{"formula": "Zn2GeSiP4 (101) surface", "sg": "#82", "xc": "r²SCAN", "surface energy γ [J/m²]": 1.00}
{"formula": "Ta3SI3Br4", "sg": "P3m1", "xc": "DD-r2SCANH with spin-orbit coupling", "smallest vertical gap relative to the band gap Eg, both from DD-r2SCANH [eV]": 0.00}
{"formula": "Nb3Tl2Se6", "sg": "#155", "xc": "r²SCAN", "density [g cm⁻³]": 7.12, "decomposition energy ΔEd (compound minus competing phases) [meV per atom]": -20, "energy of cohesion [eV/atom]": 4.45, "DOS at the Fermi level [per eV per atom]": 0.33}
{"formula": "LiMg14AlO16", "sg": "P4/mmm", "case": "(001) surface", "xc": "r²SCAN", "surface energy γ [J/m²]": 1.07}
{"formula": "NaTiO5As (100) surface", "sg": "#14", "xc": "r2SCAN+rVV10", "surface energy γ [J/m²]": 0.77}
{"formula": "AlSrSiH", "sg": "#156", "xc": "r²SCAN", "remark": "no self-trapped carrier was found", "self-trapping energy EST of a hole [eV]": 0.00}
{"formula": "Hg2MgTe3", "sg": "#9", "xc": "r²SCAN", "formation energy per atom [eV/atom]": -0.47}
{"formula": "ZnHf (221) surface", "sg": "#221", "xc": "r²SCAN", "surface energy γ [J/m²]": 2.08}
{"formula": "pyrite PtN2 (210) surface", "xc": "r2SCAN+rVV10", "surface energy γ [J/m²]": 3.16}
{"formula": "Rh7Sc4Ge6", "sg": "#229", "xc": "r²SCAN", "density [g cm⁻³]": 8.28, "decomposition energy ΔEd (compound minus competing phases) [meV per atom]": -62, "energy of cohesion [eV/atom]": 5.54, "DOS at the Fermi level [per eV per atom]": 0.44, "experiment": "density = 8.269 g/cm³ (U4Re7Si6 type, 293 K)"}
{"formula": "PdAgO2", "sg": "#47", "case": "neutral O vacancy (VO)", "xc": "r²SCAN", "vacancy-induced change in total magnetic moment [Bohr magnetons]": 0.00}
{"formula": "SnNiLa", "sg": "#62", "xc": "r2SCAN+rVV10", "density [g cm⁻³]": 7.95, "decomposition energy ΔEd (compound minus competing phases) [meV per atom]": -4, "energy of cohesion [eV/atom]": 4.87, "DOS at the Fermi level [per eV per atom]": 0.65}
{"formula": "NbTi2AlSr4O12", "sg": "#139", "xc": "r2SCAN+rVV10", "modulus of rigidity (G) [GPa]": 121, "modulus of elasticity [GPa]": 298}
{"formula": "beta-GaO2H (001) surface", "xc": "r²SCAN", "remark": "may be polar", "surface energy γ [J/m²]": 0.94}
{"formula": "Al3Ba3N5", "sg": "#2", "xc": "r2SCAN+rVV10", "average volume per atom [Å^3/atom]": 16.1}
{"formula": "calcite-type CoCO3", "xc": "r2SCAN+U", "average volume per atom [Å^3/atom]": 9.4, "experiment": "volume = 9.39 Å³/atom (diffraction)"}
{"formula": "KNa3WO5", "sg": "C2/m", "xc": "r²SCAN", "formation energy per atom [eV/atom]": -2.17}
{"formula": "SnZnSrSe4 (100) surface", "sg": "#40", "xc": "r2SCAN+rVV10", "surface energy γ [J/m²]": 0.53}
{"formula": "Hf2Zr2N3", "sg": "C2/m", "case": "(001) surface", "xc": "r2SCAN+rVV10", "surface energy γ [J/m²]": 2.31}
{"formula": "In2Hg3Se6", "sg": "#5", "xc": "HSE06", "calculated energy gap [eV]": 1.09}
{"formula": "AgTbSe2", "sg": "#109", "xc": "rev-vdW-DF2", "density [g cm⁻³]": 7.17, "decomposition energy ΔEd (compound minus competing phases) [meV per atom]": 71, "experiment": "AgTbSe2 (tetragonal, AgYbS2 type, I41md): density = 7.17 g/cm³ (X-ray)"}
{"formula": "body-centered cubic Sr", "xc": "r2SCAN+rVV10", "elongation of the crystal's equilibrium form": 1, "equilibrium crystal shape (ECS) flatness": 1, "weighted surface energy γ̄ (Wulff shape) [J/m²]": 0.449, "formation energy of a 5 nm nanoparticle [eV/atom]": 0.205, "sphericity of the equilibrium crystal shape": 0.96}
{"formula": "Cd4Te3Se (010) surface", "sg": "#25", "xc": "HSE06, as a correction to r2SCAN+rVV10", "HSE06 E_vac − E_VBM at the most stable surface [eV]": 5.69, "electron affinity (EA) from the HSE06 hybrid functional [eV]": 4.21}
{"formula": "ordered chalcopyrite SnZnP2 (211) surface", "xc": "r2SCAN+rVV10", "surface energy γ [J/m²]": 0.99}